[DFT (PBE)] rhombohedral Al₄PtRhMo₂ (R3̄m), pressure: 12 GPa: atomic volume = 13.7 Å³/atom
[SCAN] tetragonal hafnium germanate (P4̄m2): electron band mass = 0.29 m_e
[PET-OMat-S (machine-learned potential)] TaSi2C3 (P3m1): atomic volume = 11.7 Å³/atom
[rev-vdW-DF2] orthorhombic metatelluric acid (P2₁2₁2₁), under biaxial strain of -2.25% in the (001) plane, other dimensions fixed (remark: doubtful): mh* (harmonic average over directions) = 4.922 m_e
[DFT (LDA)] tetragonal CdTi (P4/nmm): electronic DOS in a window of about ±0.2 eV centered on the Fermi energy = 0.622 states/eV per atom, average Fermi velocity = 3.587 10⁵ m/s
[DFT (LDA)] Sb₂Se₂Te, freestanding sheet, +3% equibiaxial in-plane strain (remark: without LO-TO splitting): highest Γ-point phonon frequency = 184 cm⁻¹
[DFT (PBE)] 1144-type Fe₄CaRbAs₄: unit cell dimension a = 3.952 Å, lattice constant c = 12.47 Å [measured: a = 3.876, c = 13.104 Å]
[DFT (PBEsol)] tetragonal lithium scandium oxide (P4₁2₁2): atomic volume = 12.8 Å³/atom
[DFT (PBE)] PtSnSe₄, freestanding sheet: conduction band minimum below the vacuum level = 4.73 eV
[DFT (LDA)] In₆Se₅S, freestanding sheet, +1.2% equibiaxial in-plane strain: conduction band minimum below the vacuum level = 4.71 eV
[SevenNet-l3i5+D3(BJ) (machine-learned potential)] wurtzite indium(III) nitride (P6₃mc), biaxial ε∥ = +2%, (101̄0) plane: atomic volume = 16.1 Å³/atom [measured: unstrained InN (P63mc): volume 15.39 Å³/atom (diffraction)]
[DFT (PBE)] tetragonal TaBe₁₂ (I4/mmm): ΔEf = -0.15 eV per atom
[DFT (r2SCAN)] orthorhombic ordered FeAs₀.₅Sb₀.₅ (Amm2), biaxial ε∥ = +3%, (001) plane: magnetic moment per atom = 1.04 μ_B/atom
[DFT (PBEsol)] SnHfO3 (I4/m), on the lattice of GeHfO3: calculated minimum vertical band gap = 1.358 eV
[AM05] PtPdSi2 (Pmc21), +2% biaxial strain in the (001) plane: electronic DOS in a window of about ±0.2 eV centered on the Fermi energy = 0.258 states/eV per atom
[DFT (PBEsol)] cubic Fe₃Nb (Fm3̄m), constrained to the NbW₃ lattice (remark: without LO-TO splitting): highest Γ-point phonon frequency = 168 cm⁻¹
[SevenNet-0 (machine-learned potential)] orthorhombic NiCoB (Fmmm): ΔEf = -0.29 eV per atom
[DFT (r2SCAN)] cubic Pd₂CoFe (Fm3̄m): electronic DOS in a window of about ±0.2 eV centered on the Fermi energy = 1.626 states/eV per atom, average Fermi velocity = 2.102 10⁵ m/s, spin polarization P close to the Fermi level = -89.51 %, largest on-site spin moment = 3.314 Bohr magnetons
[DFT (PBE)] IrCo2Pt (C2/m) (remark: doubtful: it includes the strain energy of another functional's geometry): ΔEf = 0.04 eV per atom
[DFT (PBE)] rhombohedral bismuth manganese trioxide (R3m), biaxial ε∥ = -1%, (112̄0) plane: electronic DOS in a window of about ±0.2 eV centered on the Fermi energy = 0.132 states/eV per atom, spin polarization P close to the Fermi level = 99.91 %, largest on-site spin moment = 3.673 Bohr magnetons, E_strain = 1.652 meV atom⁻¹, direction-averaged in-plane stress σip (positive for tension) = -1.790 GPa [measured: unstrained BiMnO3 (monoclinic perovskite, C2): ordered moment 3.2 μB (for Mn, 20 K, neutron powder diffraction)]
[SevenNet-0 (machine-learned potential)] orthorhombic PtLa (Cmcm): atomic volume = 25.5 Å³/atom
[DFT (PBEsol)] rhombohedral GaInO₃ (R3c): mh* (harmonic average over directions) = 1.524 m_e
[MACE-MPA-0 (machine-learned potential)] Ti3MoCN3 (Amm2): compression modulus = 241 GPa
[DFT (PBE)] TiTaSiGe (Pmmm): ΔEf = -0.33 eV per atom
[DFT (PBEsol)] tetragonal HgNaP (P4/nmm): density = 6.412 g/cm3, mean NN distance = 2.785 Å, unit cell dimension a = 4.335 Å, lattice constant c = 7.015 Å, avg. NN distance at the Hg site (4 neighbors) = 2.724 Å
[DFT (LDA)] CrNbAs2Cl2 (P2/m) (remark: doubtful: it includes the strain energy of another functional's geometry): ΔEf = -0.53 eV per atom
[DFT (PBE)] beta-cristobalite silicon dioxide (I4̄2d): lowest zone-centre optic mode frequency (negative when imaginary) = 123.3 cm⁻¹, relative permittivity εr (electronic contribution, averaged over directions) = 2.199, mean long-wavelength refractive index = 1.483, signed birefringence (nε − nω) = 0.000 [measured: SiO2 (amorphous): electronic permittivity 2.25; SiO2 (quartz (amethyst), P3121): size of the birefringence 0.009 (single crystal); SiO2 (quartz, P3121): refractive index 1.54 (natural)]
[PET-MAD-S 1.6 (machine-learned potential)] ordered Sn₀.₅Ge₀.₅Bi₂Te₄, freestanding sheet, uniaxial ΔL/L0 = +0.75% along the in-plane direction orthogonal to a shortest lattice vector: E_strain = 0.310 meV atom⁻¹, in-plane uniaxial stress (+ tensile, − compressive) = 0.491 N/m
[DFT (PBEsol)] orthorhombic lead(II) selenide (Cmcm) (remark: doubtful: it includes the strain energy of another functional's geometry): energy per atom referenced to the Pm3̄m structure = -168.2 meV atom⁻¹
[DFT (PBE)] rhombohedral Ti₂Si₂MoC₅ (R3m): electronic DOS in a window of about ±0.2 eV centered on the Fermi energy = 0.356 states/eV per atom
[DFT (r2SCAN)] hexagonal titanium monophosphide (P6̄m2) (remark: doubtful: it includes the strain energy of another functional's geometry): energy per atom referenced to the P63/mmc structure = 67.97 meV atom⁻¹
[PET-OMat-S (machine-learned potential)] rhombohedral zinc silicon nitride (R3m): atomic volume = 10.8 Å³/atom